Computed values

Calculations on MoHoO4Cl in C2/m with r2SCAN+rVV10 (remark: 4f levels left out) yield a calculated bandgap energy of 2.91 eV.
Calculations on In3AgAs2Te2 in C2 with HSE06+D3 yield a calculated bandgap energy of 0.66 eV.
Calculations on Be4CdTe5 in I-4m2 (start: r²SCAN) with GW (G0W0@r2SCAN) yield a calculated bandgap energy of 2.92 eV.
With r2SCANh, we obtain for La12Sb3AsO28 in C2/m a calculated bandgap energy of 4.42 eV.
With HSE06 hybrid DFT, we obtain for ZnSr2O3 in Cmc2_1 a calculated bandgap energy of 3.73 eV.
Calculations on LaSbO4 in P2_1/c with HSE06 hybrid DFT yield a calculated bandgap energy of 4.02 eV.
Calculations on MgTeO4 in P21/c with G0W0 with spin-orbit coupling yield a calculated bandgap energy of 4.11 eV.
With HSE06 hybrid DFT, we obtain for CdAg2SiSeS3 in Cm a calculated bandgap energy of 1.84 eV.
With HSE06 hybrid DFT, we obtain for CdTl2Br2Cl2 in I4/mmm a calculated bandgap energy of 3.51 eV.
With r2SCAN+rVV10, we obtain for BeCd2Te3 in Cmc2_1 a calculated bandgap energy of 1.94 eV.
With r2SCANh, we obtain for Ta7Zn16SbN24 in Pm a calculated bandgap energy of 3.12 eV.
With r2SCAN meta-GGA, we obtain for AlPdSc2 in P4/mmm a calculated bandgap energy of 0.00 eV.
Calculations on A-site-ordered spinel Cr4InLiS8 with HSE06 hybrid DFT yield a calculated bandgap energy of 1.66 eV.
With HSE06 hybrid DFT, we obtain for AgNa2Sb in Cmcm a calculated bandgap energy of 1.07 eV.
Calculations on AlSiTe3 in P-31m with HSE06 hybrid DFT yield a calculated bandgap energy of 1.79 eV.
With HSE06 hybrid DFT, we obtain for rock-salt BaTe in Fm-3m a calculated bandgap energy of 2.31 eV.
With HSE06 hybrid DFT, we obtain for ordered InSe0.5S0.5 in R3m a calculated bandgap energy of 1.37 eV.
With r2SCAN+rVV10, we obtain for ReNb2Ta3 in Cmmm a calculated bandgap energy of 0.00 eV.
With DD-r2SCANH with spin-orbit coupling, we obtain for GaZn2AgS4 in I-42m a calculated bandgap energy of 3.17 eV.
With r2SCAN meta-GGA, we obtain for ZrGeSb in P4/nmm a calculated bandgap energy of 0.00 eV.
With r2SCAN meta-GGA, we obtain for orthorhombic W3Sc2O12 a calculated bandgap energy of 4.61 eV.
Calculations on SbSiTe3 in R-3 with DD-r2SCANH with spin-orbit coupling yield a calculated bandgap energy of 0.68 eV. Experimentally, SbSiTe3 (R-3) has a band gap of 0.6 eV (powder, optical absorption edge).
Calculations on WTeO6 in P2_1/c with HSE06 hybrid DFT yield a calculated bandgap energy of 3.41 eV.
Calculations on Hg7Cu16SrGe8S32 in Cm with r2SCANh yield a calculated bandgap energy of 1.12 eV.
With r2SCAN+rVV10, we obtain for Sc2Ti2O7 in C2/m a calculated bandgap energy of 4.19 eV.
With r2SCAN meta-GGA, we obtain for Y4N3 in R-3m a calculated bandgap energy of 0.00 eV.
Calculations on CrSi28C3 in I-43m with B3LYP yield a calculated bandgap energy of 1.08 eV.
Calculations on Pt3Ge2 in Cmcm with DFT (PBEsol) yield a calculated bandgap energy of 0.00 eV.
With r2SCANh, we obtain for Mg8SnGe7As12P4 in P1 a calculated bandgap energy of 1.91 eV.
With HSE06 hybrid DFT, we obtain for ScInP2O8 in C2/m a calculated bandgap energy of 5.60 eV.
With DD-r2SCANH with spin-orbit coupling, we obtain for chalcopyrite CaGeN2 a calculated bandgap energy of 4.67 eV.
Calculations on AuSi31 in Cm with r2SCAN meta-GGA yield a calculated bandgap energy of 0.00 eV.